La2MnO4 (space group I4/mmm), at 16 GPa by EV93 → largest local spin magnetic moment μ_spin 2.710 μB
EuOH (space group R-3m), -4.5% biaxial strain in the (0001) plane by optPBE-vdW → largest local spin magnetic moment μ_spin 6.058 μB, strain energy 41.37 meV atom⁻¹, average in-plane normal stress (+ tensile, − compressive) -11.03 GPa
R-phase BiFeO3, -3% biaxial strain in the (0001) plane by LDA+U → largest local spin magnetic moment μ_spin 4.082 μB [measured: BiFeO3 (R3c): ordered moment 3.9 μB (for Fe, give or take 0.2, including the spin that spreads onto neighbouring oxygen, at 5 K, by inelastic neutron scattering, on a single crystal)]
Na2MnSnS4 (space group I-4), +2% biaxial strain in the (001) plane by SCAN+rVV10 → largest local spin magnetic moment μ_spin 4.376 μB
ZrMn2O6 (space group P-31m), at 7.5 GPa by r2SCAN0 (remark: not the ground state) → largest local spin magnetic moment μ_spin 2.908 μB
ZnMn4S2Te3 (space group R3m) by HSE12 → largest local spin magnetic moment μ_spin 4.683 μB
ZnCo3N (space group Pm-3m) by HSE06 hybrid DFT → largest local spin magnetic moment μ_spin 1.392 μB
EuAgSeF (space group P4/nmm) by LDA+U → largest local spin magnetic moment μ_spin 6.749 μB
BaMoF6 (space group R-3m) by HSE06 hybrid DFT → largest local spin magnetic moment μ_spin 1.734 μB
Ba2CrSbO6 (space group Fm-3m), +1.5% biaxial strain in the (111) plane, other dimensions held by PBE0 → largest local spin magnetic moment μ_spin 2.646 μB, strain energy 7.155 meV atom⁻¹, average in-plane normal stress (+ tensile, − compressive) 5.687 GPa
In2MnZnF6 (space group Fm-3m), +2% biaxial strain in the (110) plane by r2SCAN+rVV10 → largest local spin magnetic moment μ_spin 4.422 μB, strain energy 3.549 meV atom⁻¹, average in-plane normal stress (+ tensile, − compressive) 1.975 GPa
CaNi4O8 (space group R-3m), -0.5% uniaxial strain along [0001] by HISS → largest local spin magnetic moment μ_spin 1.749 μB, strain energy 0.137 meV atom⁻¹, uniaxial stress (tension positive) -0.726 GPa